Relaxed structures from a DFT study of interstitial N in BP (F-43m)

They can include metastable forms, forms that only their symmetry keeps from distorting, and reference structures, such as a clean host or a free molecule. Many lattices were held, and may come from another functional.

A supercell with the defect (32 B, 1 N and 32 P atoms, charge -1), relaxed in r2SCAN:
65
Lattice="0 9.0641 0 -9.0641 0 0 0 0 9.0641" pbc="T T T"
B -2.237 2.267 0.012
B -4.522 4.557 0.02
B -2.269 6.798 0
B -4.411 0.054 0.083
B -6.719 2.408 0.13
P -7.894 1.136 1.099
P -1.111 3.394 1.141
P -7.923 5.67 1.125
P -3.396 5.683 1.143
P -1.13 7.936 1.128
P -5.665 7.964 1.094
P -3.329 1.151 1.199
P -5.638 3.492 1.23
B -6.793 0.004 2.252
B -9.047 2.243 2.26
B -4.509 2.285 2.301
B -2.262 4.53 2.269
B -6.799 4.574 2.308
B -4.553 6.814 2.258
B -0.002 6.792 2.252
B -2.245 9.062 2.289
P -5.662 1.131 3.397
P -1.139 1.12 3.392
P -7.925 3.391 3.398
P -3.386 3.406 3.43
P -5.677 5.677 3.411
P -1.133 5.659 3.399
P -7.935 7.925 3.376
P -3.409 7.935 3.396
B -6.804 2.247 4.529
B -2.26 2.251 4.549
B -4.545 4.53 4.55
B -0.005 4.507 4.529
B -6.814 6.775 4.511
B -2.29 6.785 4.525
B -0.048 9.04 4.479
B -4.544 9.058 4.536
P -7.995 1.089 5.572
P -5.687 7.886 5.618
P -3.408 1.124 5.682
P -5.672 3.378 5.683
P -1.124 3.378 5.686
P -7.951 5.637 5.659
P -3.41 5.659 5.684
P -1.157 7.902 5.652
B -7.038 8.842 6.619
B -9.032 2.232 6.8
B -4.497 2.291 6.826
B -6.797 4.527 6.799
B -2.281 4.506 6.812
B -0.103 6.687 6.785
B -4.545 6.811 6.806
B -2.262 9.057 6.794
N -6.658 0.427 7.801
P -1.119 1.119 7.928
P -7.888 3.382 7.946
P -1.175 5.612 7.938
P -5.668 5.667 7.931
P -8.057 7.799 7.858
P -3.397 7.954 7.94
P -3.384 3.407 7.954
P -5.465 1.343 8.192
B -6.818 6.804 9.023
B -9.056 9.038 9.031
B -9.053 4.517 9.061

A supercell with the defect (108 B, 1 N and 108 P atoms, charge -1), relaxed in r2SCAN:
217
Lattice="0 13.5962 0 -13.5962 0 0 0 0 13.5962" pbc="T T T"
B -4.527 0.001 0.001
B -6.766 2.286 0.022
B -4.517 4.538 0.003
B -9.041 4.569 0.029
B -11.327 6.802 0.003
B -6.788 6.813 0.005
B -4.533 9.065 -0.001
B -8.943 0.061 0.085
B -11.245 2.419 0.138
P -12.42 1.144 1.096
P -3.389 1.134 1.131
P -5.642 3.413 1.147
P -1.117 3.391 1.129
P -12.455 5.669 1.142
P -7.914 5.692 1.149
P -3.389 5.666 1.136
P -10.196 7.939 1.133
P -5.662 7.941 1.137
P -1.133 7.928 1.133
P -12.463 10.206 1.115
P -7.937 10.209 1.128
P -3.402 10.197 1.133
P -10.196 12.504 1.092
P -5.662 12.47 1.138
P -1.128 12.465 1.117
P -7.855 1.163 1.208
P -10.161 3.506 1.241
B -9.075 11.352 2.244
B -11.319 0.016 2.252
B -6.757 0.013 2.308
B -13.573 2.256 2.252
B -9.035 2.297 2.307
B -4.515 2.27 2.273
B -6.785 4.544 2.277
B -2.254 4.529 2.263
B -11.318 4.594 2.329
B -13.595 6.799 2.266
B -9.059 6.817 2.277
B -4.527 6.802 2.267
B -11.333 9.073 2.258
B -6.8 9.076 2.265
B -2.266 9.065 2.262
B -13.593 11.334 2.254
B -4.532 11.332 2.265
B -2.259 13.594 2.26
P -10.19 1.142 3.399
P -5.64 1.139 3.422
P -1.123 1.134 3.389
P -12.456 3.404 3.402
P -7.911 3.417 3.429
P -3.387 3.401 3.402
P -10.191 5.703 3.436
P -5.657 5.673 3.407
P -1.128 5.663 3.399
P -12.461 7.935 3.396
P -7.928 7.945 3.405
P -3.397 7.933 3.399
P -10.198 10.209 3.387
P -5.668 10.203 3.399
P -1.131 10.199 3.389
P -12.456 12.471 3.383
P -7.932 12.471 3.396
P -3.397 12.465 3.395
B -13.593 -0.001 4.522
B -9.062 0.005 4.532
B -4.524 0.001 4.536
B -11.326 2.269 4.534
B -6.783 2.273 4.549
B -2.259 2.263 4.529
B -13.594 4.53 4.533
B -4.525 4.533 4.536
B -11.329 6.818 4.548
B -6.797 6.805 4.537
B -2.265 6.796 4.53
B -9.068 9.075 4.531
B -4.534 9.065 4.53
B -0.002 9.063 4.523
B -11.332 11.334 4.522
B -6.804 11.334 4.53
B -2.268 11.328 4.522
B -9.057 4.547 4.551
P -12.464 1.131 5.661
P -7.929 1.135 5.669
P -3.404 1.131 5.657
P -10.195 3.401 5.671
P -5.657 3.403 5.678
P -1.13 3.396 5.665
P -12.462 5.664 5.665
P -7.927 5.673 5.679
P -3.396 5.664 5.668
P -10.199 7.937 5.668
P -5.666 7.934 5.668
P -1.133 7.927 5.661
P -12.466 10.192 5.652
P -7.936 10.202 5.666
P -3.403 10.196 5.66
P -10.2 12.464 5.661
P -5.67 12.465 5.662
P -1.139 12.46 5.65
B -6.8 -0.001 6.799
B -9.065 2.263 6.802
B -4.528 2.264 6.803
B -0.004 2.259 6.795
B -11.331 4.53 6.8
B -6.797 4.533 6.808
B -2.265 4.526 6.799
B -9.066 6.802 6.806
B -4.534 6.795 6.799
B -0.003 6.788 6.794
B -11.335 9.054 6.785
B -6.805 9.065 6.799
B -2.272 9.057 6.79
B -9.071 11.331 6.799
B -4.543 11.326 6.79
B -0.011 11.318 6.777
B -11.336 13.59 6.793
B -2.29 13.591 6.771
P -10.202 1.125 7.931
P -5.668 1.132 7.934
P -1.172 1.119 7.893
P -12.459 3.389 7.935
P -7.934 3.394 7.94
P -3.397 3.395 7.937
P -10.198 5.659 7.937
P -5.666 5.664 7.938
P -1.132 5.655 7.932
P -12.468 7.918 7.922
P -7.935 7.934 7.938
P -3.403 7.925 7.93
P -10.212 10.177 7.912
P -5.674 10.196 7.93
P -1.143 10.186 7.921
P -12.483 12.446 7.905
P -7.938 12.468 7.936
P -3.414 12.457 7.917
B -0.013 9.039 9.048
B -11.353 11.286 9.021
B -2.293 11.313 9.046
B -0.075 13.569 8.987
B -11.339 2.24 9.067
B -6.804 2.261 9.073
B -2.264 2.259 9.062
B -13.592 4.523 9.067
B -9.072 4.519 9.076
B -4.533 4.528 9.068
B -11.332 6.793 9.063
B -6.804 6.796 9.068
B -2.271 6.785 9.061
B -9.071 9.068 9.066
B -4.545 9.056 9.06
B -6.804 11.333 9.065
B -9.079 13.591 9.071
B -4.535 13.594 9.06
P -12.551 1.077 10.089
P -10.228 12.405 10.136
P -7.94 1.134 10.219
P -3.4 1.127 10.195
P -10.199 3.377 10.222
P -5.665 3.398 10.205
P -1.117 3.383 10.205
P -12.458 5.657 10.2
P -7.933 5.661 10.205
P -3.398 5.655 10.2
P -10.201 7.928 10.197
P -5.671 7.926 10.2
P -1.144 7.913 10.194
P -12.493 10.165 10.18
P -7.939 10.207 10.205
P -3.416 10.182 10.192
P -1.168 12.431 10.174
P -5.668 12.465 10.197
B -11.577 13.37 11.134
B -6.792 0.007 11.333
B -13.567 2.23 11.324
B -4.527 2.266 11.332
B -11.321 4.53 11.338
B -2.256 4.523 11.33
B -6.776 4.554 11.343
B -9.063 6.801 11.334
B -4.535 6.791 11.332
B 0 6.79 11.328
B -2.305 9.023 11.326
B -11.338 9.06 11.322
B -6.801 9.067 11.33
B -0.111 11.216 11.304
B -9.08 11.347 11.33
B -4.537 11.327 11.327
B -2.269 13.586 11.32
B -8.998 2.322 11.367
N -11.184 0.514 12.253
P -12.594 12.327 12.382
P -5.66 1.139 12.47
P -1.123 1.116 12.45
P -12.417 3.38 12.477
P -7.886 3.443 12.49
P -3.39 3.396 12.465
P -10.19 5.669 12.472
P -5.654 5.674 12.47
P -1.124 5.655 12.466
P -12.466 7.927 12.461
P -7.931 7.936 12.465
P -3.416 7.911 12.463
P -1.194 10.137 12.454
P -10.207 10.201 12.452
P -5.669 10.2 12.464
P -7.933 12.494 12.469
P -3.402 12.459 12.46
P -9.983 1.366 12.72
B -11.35 11.342 13.549
B -2.252 2.259 13.589
B -13.576 4.521 13.592
B -2.262 6.793 13.595
B -9.067 9.073 13.59
B -0.01 9.057 13.59
B -6.802 11.342 13.592
B -2.274 11.32 13.59
B -13.584 13.575 13.554

A supercell with the defect (32 B, 1 N and 32 P atoms, charge -1), relaxed in HSE06 with r2SCAN's correction to the forces for the k-mesh:
65
Lattice="0 9.0329 0 -9.0329 0 0 0 0 9.0329" pbc="T T T"
B -2.226 2.264 0.005
B -4.503 4.547 0.014
B -4.396 0.054 0.072
B -6.694 2.41 0.129
P -7.867 1.136 1.09
P -1.106 3.385 1.133
P -7.895 5.654 1.117
P -3.384 5.667 1.136
P -5.646 7.94 1.085
P -1.125 7.913 1.121
P -3.32 1.151 1.187
P -5.617 3.488 1.227
B -6.767 0.011 2.238
B -9.012 2.24 2.246
B -4.535 6.797 2.243
B 0.001 6.775 2.238
B -2.237 0.003 2.273
B -4.491 2.283 2.286
B -2.25 4.52 2.255
B -6.775 4.569 2.297
P -5.642 1.131 3.381
P -1.137 1.122 3.374
P -7.898 3.383 3.383
P -3.373 3.397 3.415
P -1.128 5.642 3.384
P -5.656 5.664 3.399
P -7.907 7.901 3.361
P -3.397 7.91 3.381
B -4.524 0 4.514
B -6.778 2.245 4.507
B -2.249 2.25 4.527
B -4.527 4.521 4.528
B -0.002 4.498 4.508
B -6.788 6.761 4.495
B -2.279 6.766 4.503
B -0.048 9.014 4.454
P -7.97 1.087 5.545
P -7.922 5.622 5.637
P -5.663 7.866 5.601
P -1.152 7.878 5.629
P -3.395 1.124 5.659
P -5.652 3.369 5.66
P -1.119 3.37 5.664
P -3.397 5.642 5.66
B -7.012 8.821 6.59
B -8.996 2.229 6.77
B -4.48 2.286 6.795
B -6.77 4.517 6.769
B -2.271 4.495 6.782
B -0.099 6.669 6.755
B -4.523 6.792 6.776
B -2.25 9.031 6.764
N -6.671 0.466 7.769
P -8.026 7.778 7.828
P -1.115 1.118 7.896
P -7.86 3.372 7.916
P -3.374 3.397 7.924
P -1.171 5.595 7.908
P -5.647 5.65 7.9
P -3.383 7.927 7.908
P -5.452 1.342 8.161
B -9.018 4.507 9.023
B -6.789 6.788 8.986
B -2.257 6.78 9.027
B -9.02 9.014 8.994

A supercell with the defect (32 B, 1 N and 32 P atoms, charge -1), relaxed in PBEsol with r2SCAN's correction to the forces for the k-mesh:
65
Lattice="0 9.0421 0 -9.0421 0 0 0 0 9.0421" pbc="T T T"
B -2.229 2.266 0.003
B -4.508 4.551 0.012
B -4.399 0.05 0.071
B -6.704 2.412 0.128
P -7.876 1.137 1.088
P -1.108 3.388 1.134
P -7.904 5.66 1.118
P -3.388 5.673 1.137
P -5.654 7.948 1.084
P -1.127 7.921 1.123
P -3.323 1.153 1.189
P -5.623 3.493 1.23
B -6.774 0.012 2.239
B -9.021 2.243 2.248
B -9.041 6.782 2.241
B -4.541 6.805 2.244
B -2.24 0.003 2.277
B -4.495 2.286 2.288
B -2.253 4.525 2.256
B -6.783 4.575 2.3
P -5.648 1.132 3.383
P -1.137 1.123 3.378
P -7.907 3.387 3.385
P -3.376 3.402 3.418
P -1.129 5.648 3.387
P -5.662 5.672 3.403
P -7.914 7.911 3.365
P -3.402 7.918 3.383
B -4.528 0.001 4.517
B -6.784 2.249 4.509
B -2.25 2.253 4.532
B -4.532 4.526 4.531
B -0.002 4.502 4.512
B -6.795 6.772 4.502
B -2.282 6.773 4.506
B -0.046 9.022 4.46
P -7.975 1.091 5.552
P -7.93 5.629 5.642
P -5.666 7.878 5.611
P -1.152 7.886 5.633
P -3.397 1.124 5.661
P -5.659 3.374 5.663
P -1.119 3.373 5.67
P -3.4 5.647 5.665
B -7.018 8.832 6.6
B -9.004 2.232 6.778
B -4.484 2.288 6.794
B -6.778 4.522 6.776
B -2.274 4.498 6.788
B -0.101 6.673 6.758
B -4.526 6.799 6.784
B -2.251 9.04 6.77
N -6.689 0.46 7.798
P -8.038 7.781 7.839
P -1.116 1.118 7.904
P -7.868 3.375 7.923
P -3.378 3.399 7.932
P -1.173 5.599 7.918
P -5.653 5.656 7.907
P -3.384 7.933 7.915
P -5.446 1.35 8.173
B -9.026 4.511 9.032
B -6.797 6.794 8.995
B -2.259 6.786 9.036
B -9.031 9.023 9.004
